When Ca2La3Nb3O14 (space group P1) (wavelength: 193) is calculated with HSE06 with independent particles, the α_HSE06(193 nm) is 68.14 per μm, the ion-clamped IPA dielectric constant computed on HSE06 bands is 4.11 and the HSE06 Abbe number is 31.6.

When tetragonal PbNd2S4 (space group #122) (wavelength: 193) is calculated with HSE06 with independent particles, the α_HSE06(193 nm) is 157.01 per μm, the ion-clamped IPA dielectric constant computed on HSE06 bands is 8.00 and the HSE06 Abbe number is 9.7.

When cubic In3MoF6 (space group #225) (wavelength: 193) is calculated with HSE06 with independent particles, the α_HSE06(193 nm) is 77.76 per μm and the ion-clamped IPA dielectric constant computed on HSE06 bands is 3.98.

When monoclinic Li3LuAt6 (space group #12) (wavelength: 193) is calculated with HSE06 with independent particles, the α_HSE06(193 nm) is 100.29 per μm, the ion-clamped IPA dielectric constant computed on HSE06 bands is 4.78 and the HSE06 Abbe number is 15.3.

When CaSmFeO4 (space group Aem2) (wavelength: 193) is calculated with HSE06 with independent particles, the α_HSE06(193 nm) is 47.74 per μm, the ion-clamped IPA dielectric constant computed on HSE06 bands is 4.08 and the HSE06 Abbe number is 26.0.

We ran HSE06 with independent particles on tetragonal Pb2ThS4 (space group #122) (wavelength: 193) and found that its α_HSE06(193 nm) is 156.45 per μm and its ion-clamped IPA dielectric constant computed on HSE06 bands is 9.45.

When TeO2 (space group Fdd2) (wavelength: 193) is calculated with HSE06 with independent particles, the α_HSE06(193 nm) is 61.97 per μm, the ion-clamped IPA dielectric constant computed on HSE06 bands is 3.98 and the HSE06 Abbe number is 27.1. Experiment gives TeO2 (alpha, tetragonal paratellurite, P41212) an electronic permittivity of 5.38 (single crystal, along c, 300 K, FT-IR reflectance).

When rhombohedral AuScO2 (space group #166) (wavelength: 193) is calculated with HSE06 with independent particles, the α_HSE06(193 nm) is 51.50 per μm, the ion-clamped IPA dielectric constant computed on HSE06 bands is 5.63 and the HSE06 Abbe number is 8.8.

We ran HSE06 with independent particles on tetragonal BaPr2Te2F4 (space group #139) (wavelength: 193) and found that its α_HSE06(193 nm) is 96.86 per μm and its ion-clamped IPA dielectric constant computed on HSE06 bands is 5.82.

When CuGaGeSiAs4 (space group I-4) (wavelength: 193) is calculated with HSE06 with independent particles, the α_HSE06(193 nm) is 171.90 per μm and the ion-clamped IPA dielectric constant computed on HSE06 bands is 11.83.

When wurtzite ZnS (space group P63mc) (wavelength: 193) is calculated with HSE06 with independent particles, the α_HSE06(193 nm) is 91.00 per μm, the ion-clamped IPA dielectric constant computed on HSE06 bands is 4.93 and the HSE06 Abbe number is 20.4. When ZnS (phase not stated) is measured, the electronic permittivity is 5.1 (square of refractive index).

When PbTi3O7 (space group P21/m) (wavelength: 193) is calculated with HSE06 with independent particles, the α_HSE06(193 nm) is 94.49 per μm, the ion-clamped IPA dielectric constant computed on HSE06 bands is 5.03 and the HSE06 Abbe number is 22.3.

When rhombohedral IrAlSi6 (space group #148) (wavelength: 193) is calculated with HSE06 with independent particles, the α_HSE06(193 nm) is 190.20 per μm and the ion-clamped IPA dielectric constant computed on HSE06 bands is 18.93.

When MgPd3O6 (space group Cmmm) (wavelength: 193) is calculated with HSE06 with independent particles, the α_HSE06(193 nm) is 93.18 per μm and the ion-clamped IPA dielectric constant computed on HSE06 bands is 8.13.

When monoclinic Li3LaAt6 (space group #12) (wavelength: 193) is calculated with HSE06 with independent particles, the α_HSE06(193 nm) is 101.52 per μm, the ion-clamped IPA dielectric constant computed on HSE06 bands is 4.75 and the HSE06 Abbe number is 14.5.

We ran HSE06 with independent particles on tetragonal Zr3TiO4S4 (space group #99) (wavelength: 193) and found that its α_HSE06(193 nm) is 133.56 per μm and its ion-clamped IPA dielectric constant computed on HSE06 bands is 9.35.

When Bi2CrRhO6 (space group R3) (wavelength: 193) is calculated with HSE06 with independent particles, the α_HSE06(193 nm) is 110.06 per μm and the ion-clamped IPA dielectric constant computed on HSE06 bands is 6.32.

When rhombohedral Tl3MoF6 (space group #148) (wavelength: 193) is calculated with HSE06 with independent particles, the α_HSE06(193 nm) is 54.96 per μm, the ion-clamped IPA dielectric constant computed on HSE06 bands is 3.25 and the HSE06 Abbe number is 24.7.

When orthorhombic TaON (space group #31) (wavelength: 193) is calculated with HSE06 with independent particles, the α_HSE06(193 nm) is 105.66 per μm and the ion-clamped IPA dielectric constant computed on HSE06 bands is 6.87.

When paraelectric LiNbO3 (wavelength: 193) is calculated with HSE06 with independent particles, the α_HSE06(193 nm) is 109.38 per μm, the ion-clamped IPA dielectric constant computed on HSE06 bands is 4.81 and the HSE06 Abbe number is 20.0. As measured, LiNbO3 (R3c) has an electronic permittivity of 4.5 (single crystal, at 1060 nm, square of refractive index at 1.06 um).

When orthorhombic Mg2PdO4 (space group #65) (wavelength: 193) is calculated with HSE06 with independent particles, the α_HSE06(193 nm) is 95.69 per μm, the ion-clamped IPA dielectric constant computed on HSE06 bands is 4.67 and the HSE06 Abbe number is 14.8.